TiO2(B) in C2/m by PET-OMAD-S (machine-learned potential) => mean atomic volume 11.8 Å³/atom [experiment: TiO2 (P42/mnm): volume = 10.41 Å³/atom (diffraction)]
K2N2F in C2/m by DFT (LDA) => mean atomic volume 16.6 Å³/atom
Nb2Ag in I4/mmm by AM05 => mean atomic volume 17.3 Å³/atom
InPb in Fddd by DFT-r2SCAN => mean atomic volume 29.0 Å³/atom